Calculated properties

[GGA-PBE] AgCuF3 (Pnma): crystallographic density Dx = 5.57 g cm⁻³, energy relative to competing phases = -14 meV/atom, E_coh = 3.20 eV per atom
[HSE06 hybrid DFT] BaCaZr2O6 (R32): calculated minimum direct band gap = 5.26 eV
[r2SCAN+rVV10] SrHSeI (P63mc): magnetic moment per atom = 0.00 μ_B/atom
[the RPA on formation and cohesion (on PBEsol's orbitals)] Sr2ZnN2 (I4/mmm): RPA cohesive energy = 3.38 eV per atom, random-phase-approximation (RPA) formation energy = -0.64 eV per atom
[r2SCAN+rVV10] CaNi2AlO6 (C2): crystallographic density Dx = 4.17 g cm⁻³, E_coh = 5.40 eV per atom
[r2SCAN+rVV10] Y2S3 (yttrium sesquisulfide) (Fddd): average volume per atom = 25.7 Å³/atom; vs experiment: Y2S3 (P21/m): volume = 23.57 Å³/atom (293 K, diffraction)
[HSE06 hybrid DFT] BaVN2I (C2221): calculated E_gap = 1.55 eV
[r2SCAN+U] NiUO4 (I-4m2): crystallographic density Dx = 7.19 g cm⁻³, energy relative to competing phases = 72 meV/atom
[r2SCAN meta-GGA] Ho5In3 (I4/m) (remark: 4f levels left out): calculated E_gap = 0.00 eV
[r2SCAN+rVV10] CdSnSCl2 (Cmcm): crystallographic density Dx = 4.50 g cm⁻³, energy relative to competing phases = -8 meV/atom, E_coh = 3.17 eV per atom; vs experiment: CdSnSCl2 (orthorhombic): density = 4.491 g/cm³ (calculated from X-ray cell)
[r2SCAN+U] ErCrO3 (erbium orthochromite) (Pnma): average volume per atom = 10.7 Å³/atom; vs experiment: volume = 10.83 Å³/atom (diffraction)
[LAK] Cs4Ba3Mg10P10 (Amm2): ΔHf = -0.91 eV per atom
[r2SCAN meta-GGA] LiNiH2 (R-3m): crystallographic density Dx = 4.14 g cm⁻³, energy relative to competing phases = 92 meV/atom, E_coh = 2.93 eV per atom, electronic DOS g(EF) = 0.20 per eV per atom
[r2SCAN+U] K3V5O14 (potassium pentavanadate) (P31m): magnetic moment per atom = 0.00 μ_B/atom
[r2SCAN meta-GGA] NiOsAs4 (P2/m): ΔHf = -0.23 eV per atom
[r2SCAN+U] Na2LaFeO6 (P21/m) (remark: the magnetic order is undecided): magnetic moment per atom = 0.50 μ_B/atom
[r2SCAN meta-GGA] LiTi3O2N2 (C2/m): average volume per atom = 9.1 Å³/atom
[r2SCAN meta-GGA] Cs2Zn3Al3P6 (R32): magnetic moment per atom = 0.00 μ_B/atom
[r2SCAN meta-GGA] YFeAl (R-3m): magnetic moment per atom = 0.00 μ_B/atom; vs experiment: YFeAl (MgZn2 type, P63/mmc): saturation moment per atom = 0.033 μB
[GGA-PBE] LiHoPtSn (F-43m): crystallographic density Dx = 10.67 g cm⁻³, energy relative to competing phases = -28 meV/atom
[r2SCAN+rVV10] RbK2Br3 (I4/mmm): crystallographic density Dx = 3.03 g cm⁻³, energy relative to competing phases = 8 meV/atom, E_coh = 3.16 eV per atom
[the learned potential PET-MAD, at its own relaxed structure and not DFT's] Rb2C6I (P-3m1): MLIP-relaxed volume = 19.47 Å³/atom, formation energy from a machine learning potential at its own optimized geometries = -0.417 eV per atom, machine-learned force field energy above the hull of competing phases at MLFF-optimised geometries = 22 meV/atom
[r2SCAN+rVV10] (NH4)2B4O7 (Fdd2): ΔHf = -1.55 eV per atom
[HSE06 hybrid DFT] RuSe2 (I-42d): calculated E_gap = 0.00 eV; vs experiment: RuSe2 (Pa-3): optical gap = 1.0 eV (300 K, direct)
[r2SCAN+rVV10] Be2P2O7 (C2): magnetic moment per atom = 0.00 μ_B/atom
[r2SCAN meta-GGA] Ca5CdSi2 (I4/mcm): magnetic moment per atom = 0.00 μ_B/atom
[r2SCAN meta-GGA] Ba4Mg2O3N2 (P-3m1): average volume per atom = 18.8 Å³/atom
[GGA-PBE] GdNiO3 (gadolinium nickelate) (Pnma): ΔHf = -2.13 eV per atom
[r2SCAN+rVV10] Fr2BeOs(CN)6 (Fm-3m): crystallographic density Dx = 5.04 g cm⁻³, energy relative to competing phases = 8 meV/atom
[r2SCAN meta-GGA] Zr2P2TeS (P4mm), NM calculation: crystallographic density Dx = 5.42 g cm⁻³, E_coh = 5.10 eV per atom, electronic DOS g(EF) = 0.264 per eV per atom
[r2SCAN+U] MnFeOF4 (C2/c): maximum local magnetic moment = 4.02 μB, saturation magnetic polarisation Js = 0.14 T, energy advantage of parallel spin alignment over the best alternative arrangement = -72 meV per magnetic atom
[r2SCAN meta-GGA] LuFe3Co2 (P6/mmm): magnetic moment per atom = 1.76 μ_B/atom